Computed values

PBE run on ZrGeO4 in I41/a, tetragonal, gallium substituting for germanium (Ga_Ge), sublattice concentration 1/4 finished: net spin moment of the cell = 1 μB, largest spin moment on one atom = 0.070 μB
HSE06+D3(BJ) run on NaBiS2 in R-3m, rhombohedral, neutral sulfur-on-bismuth antisite defect (S_Bi), supercell size: 28 atoms (remark: doubtful) finished: calculated widest gap near the Fermi level = 1.000 eV; vs expt.: NaBiS2 (alloy, Fm-3m): band gap 1.4 eV (nanostructure, optical absorption)
PW91 run on Ga3P2As(100) surface in I-4m2, tetragonal, 3.9 Å thick layer finished: ionization energy = 5.22 eV
PBEsol+U run on HgZnSSe in P3m1, (11-20) surface, 8.0 Å film (remark: doubtful: it includes the strain energy of another functional's geometry) finished: surface energy = 0.16 J/m²
WC run on keatite (SiO2), (001) face, 9.1 Å thick layer finished: electron affinity = 4.61 eV; vs expt.: SiO2 (amorphous): electron affinity 0.9 eV (300 K, approximate)
revPBE run on SiGeO4(100) surface in Cmmm, orthorhombic, 9.2 Å thick layer finished: calculated smallest direct gap = 2.245 eV
r2SCAN+D3(BJ) run on Nb3CN2 in P-6m2, hexagonal (remark: doubtful: it includes the strain energy of another functional's geometry) finished: formation energy = -1.04 eV per atom
rSCAN run on elpasolite Rb2NaCoF6 finished: largest spin moment on one atom = 3.207 μB
MACE-MPA-0 (machine-learned potential) run on CoNiSi4 in R-3m, rhombohedral, neutral silicon-on-nickel antisite defect (Si_Ni), pure-element reservoirs, 24-atom supercell finished: formation energy = 2.97 eV
PBEsol run on Al6P4SbAs(010) surface in Cm, monoclinic, 17.9 Å thick layer finished: surface energy = 0.98 J/m²
r2SCAN run on zincblende FeN(110) surface, 9.0 Å thick layer (remark: doubtful) finished: density of states within about 0.2 eV of the Fermi level = 0.597 states/eV per atom
PBE run on SnC7 in P-43m, cubic finished: calculated widest gap near the Fermi level = 1.425 eV, calculated gap between filled and empty levels = 1.425 eV
vdW-DF-cx run on TiHfCN in R3m, (11-20) surface, 9.4 Å film finished: density of states within about 0.2 eV of the Fermi level = 0.388 states/eV per atom
vdW-DF-cx run on FeCo2Ni3Pd2 in Pm, monoclinic (remark: doubtful: it includes the strain energy of another functional's geometry) finished: energy of mixing from FeCo2Ni5 and FeCo2Pd5 in the Pm structure = 64.98 meV/atom
WC run on BiSi15 in P-1, triclinic, closely spaced impurity pair (remark: doubtful: it includes the strain energy of another functional's geometry) finished: interaction energy of the pair (negative for attraction) = 0.063 eV
GW (G₀W₀@PBE) run on 3R-MoSe2 finished: calculated band gap = 1.09 eV; vs expt.: MoSe2 (3-layer polytype, R3m): optical gap 1.4 eV (nanostructure, 2 layers, 4 K, photoluminescence)
LAK run on YRh3B in R-3m, rhombohedral, hafnium substituting for yttrium (Hf_Y), sublattice concentration 1/7 (remark: doubtful: it includes the strain energy of another functional's geometry) finished: substitution energy = -0.16 eV
PBEsol run on LaCuAl3, (100) film, about 8 Å thick, with Co for the outermost Cu finished: density of states within about 0.2 eV of the Fermi level = 0.698 states/eV per atom
HSE06 run on WMoTe4, neutral Mo-on-W antisite in a sheet, under +0.8% of biaxial strain in its plane, 36-atom cell finished: calculated widest gap near the Fermi level = 1.482 eV, calculated gap between filled and empty levels = 1.482 eV
PBE run on rutile HfO2 in P42/mnm, (001) surface, 8.1 Å film (remark: doubtful) finished: calculated band gap = 3.12 eV; vs expt.: bulk HfO2 (phase not stated): band gap 5.6 eV
r2SCAN run on NiPt in P-6m2, (11-20) surface, 8.0 Å film finished: calculated band gap = 0.00 eV; vs expt.: bulk Pt0.5Ni0.5 (alloy, disordered fcc, Fm-3m): band gap 0 eV (a metal, no gap)
HSE06 run on zincblende BP(110) surface in F-43m, cubic, 4.8 Å thick layer (remark: doubtful: the step to a band edge, which was taken from another method's bands, may not hold here) finished: calculated band gap = 0.26 eV; vs expt.: bulk BP (F-43m): band gap 2.1 eV (indirect)
PBEsol run on hcp Au(0001) surface, 21.9 Å thick layer finished: surface energy = 0.96 J/m²; vs expt.: Au (fcc, Fm-3m): mean surface energy 1.4 J/m² (solid surface tension)
vdW-DF-cx run on Fe5CoNi2(010) surface in Cmm2, orthorhombic, 5.8 Å thick layer (remark: doubtful: it includes the strain energy of another functional's geometry) finished: surface energy = 3.00 J/m²
AM05 run on In2GaSb3(100) surface in Imm2, orthorhombic, 4.5 Å thick layer finished: ionization energy = 4.68 eV
PBE+D3(BJ) run on HfVTe4 in P2/m, monoclinic, two-dimensional crystal, layer number N = 1 finished: density of states within about 0.2 eV of the Fermi level = 0.524 states/eV per atom, spin polarisation near the Fermi level = 56.73 %, largest spin moment on one atom = 1.504 μB
PBEsol run on Al3GaAs4 in P-43m, cubic finished: calculated band gap = 1.05 eV; vs expt.: Ga0.25Al0.75As (alloy, F-43m): band gap 2.0 eV (300 K, indirect, Schottky barrier photoresponse)
PBE run on ZrTiSi2, slab cut parallel to the (100) plane, slab thickness of about 7 Å, indexed in the ordered cell, Ti atoms nearest the surface replaced with Ta finished: work function = 3.98 eV
PBE+D3(BJ) run on 3R-NbS2 in R3m, sheet, 5 layers finished: mean distance to the nearest neighbour = 2.465 Å, height between the outermost atoms = 26.83 Å, mean spacing of the layers = 5.922 Å
MEAM (force field) run on CoAl6 in Immm (remark: without LO-TO splitting) finished: highest zone-center phonon = 384 cm⁻¹
HSE06@PBE run on CsRbO2(100) surface in Imm2, orthorhombic, 6.3 Å thick layer finished: ionization energy = 3.21 eV
HSE06 run on Cd2AsCl(11-20) surface in P3m1, trigonal, 9.0 Å thick layer finished: electron affinity = 4.08 eV